Simulation summary

formula; space group; system; method; result; experiment
ZrCuSiAs-type LaZnAsO; -; temperature: 300, bands: hse06, carriers: electrons, doping: 19; phonons at Γ and the response to a field (r2SCAN); "static permittivity, as AMSET was given it 24.1; polar phonon's effective energy 33 meV"; -
LaAg₃S₃; R3̄; -; phonons at Γ and the response to a field (r2SCAN); "static permittivity, as AMSET was given it 15.0; polar phonon's effective energy 31 meV"; -
MgCdSi₂As₄; I4̄; -; r2SCAN's bands fitted to HSE06's (with spin-orbit coupling); band gap of the bands used, in HSE06 with spin-orbit coupling 1.85 eV; -
NaSrB₁₂; Fm3̄m; -; r2SCAN, for the best-conducting or the mean polarisation; energy of the lowest plasmon for the best-conducting or the mean polarisation 1.67 eV; -
SrCaAl₂Si₂N₆; P1; -; HSE06 hybrid DFT; calculated band gap 4.6 eV; -
Ta₂Nb₃Mo₂(112); I4mm; -; r2SCAN meta-GGA; surface energy 2.7 J/m2; -
GaSn2Bi; R3m; -; r2SCAN meta-GGA; bulk modulus 42 GPa; -
ZnAl₂SnP₄; I4̄2m; temperature: 300, grain: 20, mass of: Al, mass: 69.7; Boltzmann equation in r2SCAN, with Al's mass set to 69.7; mean lattice thermal conductivity in grains of 20 nm at 300 K by the Boltzmann equation in r2SCAN, with one element's mass changed 4.65 W/(m K); -
cubic perovskite ScRh₃B; -; -; r2SCAN with the coupling to phonons; Sommerfeld coefficient γ in r2SCAN, with any correction for spin-orbit coupling 10.55 mJ/(mol K²); -
NdAlO3; R-3c; -; r2SCAN, Reuss's bound at 300 K; Reuss bulk modulus at 300 K by r2SCAN 198.6 GPa; -
ScOsB2; Pnma; -; r2SCAN meta-GGA; bulk modulus 240 GPa; -
BaVS3; Cmc21; (010) surface; r2SCAN meta-GGA; surface energy 0.3 J/m2; -
betaII-Li₂ZnSiO₄; -; -; r2SCAN+U; bulk modulus 103 GPa; -
CaMg4Ir; Pmma; (101) surface; DFT (PBEsol); surface energy 0.8 J/m2; -
HfZr₂N; C222₁; -; r2SCAN meta-GGA; "density 8.65 g/cm³; energy above competing phases 1 meV/atom; cohesive energy 6.69 eV/atom; states at Fermi level 0.34 per eV per atom"; -
Be2SeS; P-4m2; -; PBEsol, with the gap widened to HSE06's; "electronic permittivity with the gap widened to HSE06's 5.2; static permittivity with the gap widened to HSE06's 7.1"; -
Nb₂Ge; I4/mcm; -; r2SCAN meta-GGA; volume 17 Å³/atom; -
magnetoplumbite-type CaAl₁₂O₁₉; -; -; r2SCAN+rVV10; formation energy -3.4 eV/atom; formation enthalpy -10720 kJ/mol (298 K, alkali borate solution calorimetry at 1063 K)
Cu₂BeSiTe₄; I4̄2m; -; HSEsol; static dielectric constant 10; -
Sc₃AlO₆; R3̄; element: O, site: O2; the Bethe-Salpeter equation for an X-ray absorption spectrum (on r2SCAN's bands); cross-section at the first peak of the O K edge by the Bethe-Salpeter equation 1.61 Mb; -
brannerite-type MgV₂O₆; -; -; r2SCAN+U; formation energy -2.5 eV/atom; formation enthalpy -2208.3 kJ/mol, or -2.5431 eV/atom (298 K)
olivine-type Lu₂ZnS₄(310); -; -; r2SCAN meta-GGA; surface energy 0.8 J/m2; -
chalcopyrite CdSiP₂; -; temperature: 300, bands: hse06, carriers: holes, doping: 19; AMSET (r2SCAN's bands fitted to HSE06's, with spin-orbit coupling); "share of polar phonons in the pure crystal's scattering of holes at 300 K 93 %; rate at which polar phonons scatter holes in the pure crystal at 300 K 15.8 per ps; Seebeck coefficient with 10¹⁹ holes per cm³ at 300 K by AMSET 207 μV/K"; -
LuPtSn; P6̄2m; -; r2SCAN meta-GGA; "plasma energy in r2SCAN 3.25 eV; resistivity at 300 K of a square wire 8 nm wide in r2SCAN 28.4 μΩ cm; phonon-limited resistivity at 77 K by Ziman's formula in r2SCAN 6.38 μΩ cm; Drude lifetime of the electrons at 300 K in r2SCAN 15.4 fs; rise of the phonon-limited resistivity with temperature at 300 K 0.343 % per K; ratio of the highest to the lowest resistivity by direction in r2SCAN 2.32"; -